First-principles data

CsK2Cr3Te6 in C2/m, spins ferromagnetic
functional: r2SCAN
mean atomic volume: 31.0 Å³/atom

Be4CdS5 in P3m1
functional: r2SCAN
mean atomic volume: 16.4 Å³/atom

GaBPAs in #160, under biaxial strain of +2.4% in the (0001) plane
functional: PET-MAD-S 1.6 (machine-learned potential)
mean atomic volume: 17.5 Å³/atom

In<sub>2</sub>AlP<sub>3</sub> in #139
functional: MACE-MPA-0 (machine-learned potential)
mean atomic volume: 19.5 Å³/atom

Mg<sub>5</sub>Y in #123
functional: BEEF-vdW
mean atomic volume: 24.2 Å³/atom

TaZnAl<sub>2</sub> in #139
functional: HSE06
mean atomic volume: 15.8 Å³/atom

In<sub>6</sub>GaP<sub>2</sub>Sb<sub>5</sub> in #160
functional: PBEsol
mean atomic volume: 31.1 Å³/atom

anatase (TiO<sub>2</sub>), under biaxial strain of -1% in the (001) plane
functional: WC
mean atomic volume: 11.3 Å³/atom
experiment: unstrained TiO2 (I41/amd): volume = 11.36 Å³/atom (diffraction)

MgSn<sub>5</sub>Te<sub>6</sub> in #12
functional: HSE06
mean atomic volume: 31.2 Å³/atom

Fe<sub>2</sub>Co<sub>3</sub>Pd<sub>4</sub> in #12
functional: PET-OMat-S (machine-learned potential)
mean atomic volume: 13.3 Å³/atom

SrGeN<sub>2</sub>O<sub>8</sub> in #12
functional: r2SCAN
mean atomic volume: 10.8 Å³/atom

Ir<sub>3</sub>RhCo<sub>6</sub> in #156
functional: MACE-MPA-0 (machine-learned potential)
mean atomic volume: 12.6 Å³/atom

ordered W<sub>1.5</sub>Mo<sub>0.5</sub>Si in #42
functional: PET-MAD-S 1.6 (machine-learned potential)
mean atomic volume: 14.4 Å³/atom

Hf<sub>5</sub>Ni<sub>3</sub> in #123
functional: BEEF-vdW
mean atomic volume: 17.7 Å³/atom

Ge<sub>3</sub>Si<sub>8</sub>C in #156
functional: PBEsol
mean atomic volume: 19.0 Å³/atom

TiZnPb<sub>2</sub> in #123
functional: TM
mean atomic volume: 21.2 Å³/atom

RhCo<sub>5</sub>Ni<sub>4</sub> in #156
functional: MACE-MPA-0 (machine-learned potential)
mean atomic volume: 11.4 Å³/atom

NpOs2Si2 in I4/mmm
functional: LDA
mean atomic volume: 15.9 Å³/atom

Mn<sub>3</sub>C in #62
functional: MACE-MPA-0 (machine-learned potential)
mean atomic volume: 9.2 Å³/atom

C<sub>16</sub>H<sub>16</sub>N<sub>2</sub>Te<sub>4</sub> in #2
functional: r2SCAN+D3(BJ)
mean atomic volume: 12.3 Å³/atom

Mn<sub>4</sub>N in #221
functional: SevenNet-l3i5 (machine-learned potential)
mean atomic volume: 10.5 Å³/atom
experiment: volume = 11.57 Å³/atom (diffraction)

DyIrInGa<sub>4</sub> in #123
functional: PBEsol
mean atomic volume: 18.5 Å³/atom

PdCu<sub>8</sub> in #139, +1.2% [001] uniaxial strain
functional: GFN1-xTB (tight binding)
mean atomic volume: 13.9 Å³/atom

VMo<sub>2</sub>NbO<sub>8</sub> in #10
functional: r2SCAN
mean atomic volume: 10.9 Å³/atom

TiPt<sub>2</sub>Al<sub>5</sub> in #139
functional: MACE-MPA-0 (machine-learned potential)
mean atomic volume: 15.3 Å³/atom

InGa<sub>2</sub>BN<sub>4</sub> in #115
functional: GFN1-xTB (tight binding)
mean atomic volume: 11.6 Å³/atom

ZrVNbSb in #139
functional: r2SCAN
mean atomic volume: 18.8 Å³/atom

SnInO<sub>4</sub> in #119, under biaxial strain of -3.6% in the (110) plane
functional: PBEsol
mean atomic volume: 14.1 Å³/atom

NaMg<sub>2</sub>AlSeS<sub>3</sub> in #8, under biaxial strain of -1% in the (010) plane
functional: r2SCAN
mean atomic volume: 23.2 Å³/atom

SrAgAl<sub>3</sub>Ga<sub>3</sub> in #99, under biaxial strain of -0.5% in the (100) plane
functional: PBEsol
mean atomic volume: 19.9 Å³/atom

Ba<sub>2</sub>Y<sub>2</sub>O<sub>5</sub> in #123
functional: r2SCAN
mean atomic volume: 18.0 Å³/atom

hcp Y in P63/mmc
functional: SCAN
mean atomic volume: 33.2 Å³/atom
experiment: volume = 33.01 Å³/atom (diffraction)